First-principles data

When TlGa3Al2P6 (P3m1) is calculated with HISS, the average volume per atom is 21.1 Å³ per atom. When 2H-SiC (P63mc) is calculated with PET-OMAD-S (machine-learned potential), the average volume per atom is 10.4 Å³ per atom. In the lab, it shows a volume of 10.34 Å³/atom (diffraction). We ran TPSS on Ni2In (Fd-3m) and found that its density of states N(E) averaged over approximately EF ± 0.2 eV is 1.244 states/eV per atom. We ran r2SCAN on CsBeCl3 (Cmc2_1) and found that its lattice parameter a is 7.158 angstrom, its b-axis lattice constant is 13.89 angstrom, its c lattice constant is 5.917 angstrom, its mass density is 2.804 g/cm3, its ⟨dNN⟩ is 2.304 angstrom and its avg. NN distance (Cl) is 2.011 angstrom. When BaCdF4 (Cmc21) is calculated with r2SCAN, the mh* (harmonic average over directions) is 1.990 mₑ. When HgCd3S2Te2 (P3m1) is calculated with HSE06, the calculated band gap is 0.51 eV. When SiGe7 (P-4m2) (under an applied pressure of 8 GPa) is calculated with PBEsol (remark: without LO-TO splitting), the highest Γ-point phonon frequency is 429 1/cm. When ZnHfSiO5 (C2/c) is calculated with SevenNet-0+D3(BJ) (machine-learned potential) (remark: without LO-TO splitting), the highest Γ-point phonon frequency is 974 1/cm. We ran LDA on scandium monogermanide (ScGe) (Cmcm) (ε_biax = +1.6% in the (001) plane) and found that its density of states N(E) averaged over approximately EF ± 0.2 eV is 0.491 states/eV per atom, its Fermi velocity averaged over the Fermi surface is 4.506 10⁵ m/s, its energy relative to the unstrained structure is 5.725 meV atom⁻¹ and its avg. in-plane stress (+ = tension) is 3.256 GPa. We ran PBEsol on Y4Zr (I4/m) and found that its formation energy is 0.08 eV atom⁻¹. When Co7Ag (Fm-3m) (on the lattice of Co7Cu) is calculated with LDA (VWN), the magnetic moment is 1.38 μ_B/atom. We ran BEEF-vdW on A15 Ti3Pd and found that its average volume per atom is 16.3 Å³ per atom. When Ta2Al3Sn (Fmmm) is calculated with HSE06, the frequency of the lowest Γ-point optical mode (negative values denote imaginary frequencies) is 40.58 1/cm. When PbSe2 (Pa-3) (+1.2% biaxial strain in the (111) plane) is calculated with PBEsol, the frequency of the lowest Γ-point optical mode (negative values denote imaginary frequencies) is 12.70 1/cm. We ran HSE06 on La5Ag (P4/mmm) and found that its density of states N(E) averaged over approximately EF ± 0.2 eV is 1.365 states/eV per atom, its Hill-averaged shear modulus GH is 13.24 GPa, its Hill Young's modulus EH is 33.87 GPa, its elastic modulus C11 is 44.01 GPa, its elastic modulus C12 is 15.49 GPa and its elastic modulus C13 is 21.40 GPa. When In4GaP4As (I-4m2) is calculated with GFN1-xTB (tight binding), the frequency of the lowest Γ-point optical mode (negative values denote imaginary frequencies) is 30.17 1/cm. We ran PBEsol on NbNS (P2_1/c) and found that its density of states N(E) averaged over approximately EF ± 0.4 eV is 0.352 states/eV per atom. We ran PBEsol on Na2YBiSe4 (P2/m) and found that its calculated band gap is 1.63 eV. We ran HSE06 on LaIrGe3 (I4mm) and found that its density of states N(E) averaged over approximately EF ± 0.2 eV is 0.234 states/eV per atom. When YAl2 (P6/mmm) is calculated with TPSS, the density of states N(E) averaged over approximately EF ± 0.2 eV is 0.406 states/eV per atom and the Fermi velocity averaged over the Fermi surface is 5.831 10⁵ m/s. When Cd3STe2 (Imm2) is calculated with PET-OMAD-S+D3(BJ) (machine-learned potential), the frequency of the lowest Γ-point optical mode (negative values denote imaginary frequencies) is 29.20 1/cm. We ran WC on HgZnSeS (Cc) (-1.2% [010] uniaxial strain) and found that its calculated band gap is 0.20 eV. We ran PBEsol on BaCu2SiS3Se (P1) and found that its bulk modulus is 41 GPa. We ran LDA on RhCo3Zn4 (P4/mmm) and found that its density of states N(E) averaged over approximately EF ± 0.2 eV is 1.362 states/eV per atom, its spin polarisation in the vicinity of the Fermi level is -72.46 % and its largest atomic spin magnetic moment is 0.865 Bohr magnetons. We ran HSE06 on Mg2TaCu (I4/mmm) (remark: without LO-TO splitting) and found that its highest Γ-point phonon frequency is 301 1/cm. We ran SOGGA on Pt3AuZn2 (P4/mmm) and found that its average volume per atom is 14.5 Å³ per atom. When LuHfZr2 (Cmmm) is calculated with PBEsol, the frequency of the lowest Γ-point optical mode (negative values denote imaginary frequencies) is 34.95 1/cm, the electron-phonon coupling parameter is 1.356 and the electronic mean free path ℓ at room temperature is 1.847 nm. When AgAl2S3I (Cm) is calculated with PBEsol, the Hill-averaged shear modulus GH is 18.39 GPa, the Hill Young's modulus EH is 47.99 GPa, the isotropic Poisson ratio (VRH) is 0.305, the longitudinal wave speed cL in a polycrystal is 4.129 km/s and the polycrystalline transverse sound velocity is 2.187 km/s. We ran LDA on Al2In2N2PAs (Pmm2) (remark: doubtful: it includes the strain energy of another functional's geometry) and found that its formation energy referenced to the Pmm2 phases of In4N2PAs and Al4N2PAs is 6.550 meV atom⁻¹. When TaMo2SiC4 (P3m1) is calculated with HSE06, the density of states N(E) averaged over approximately EF ± 0.2 eV is 0.211 states/eV per atom. We ran r2SCAN on Ba2TiSnO6 (Fm-3m) and found that its average volume per atom is 13.4 Å³ per atom. We ran PBEsol on MoRuNi2 (I4/mmm) and found that its average volume per atom is 12.3 Å³ per atom.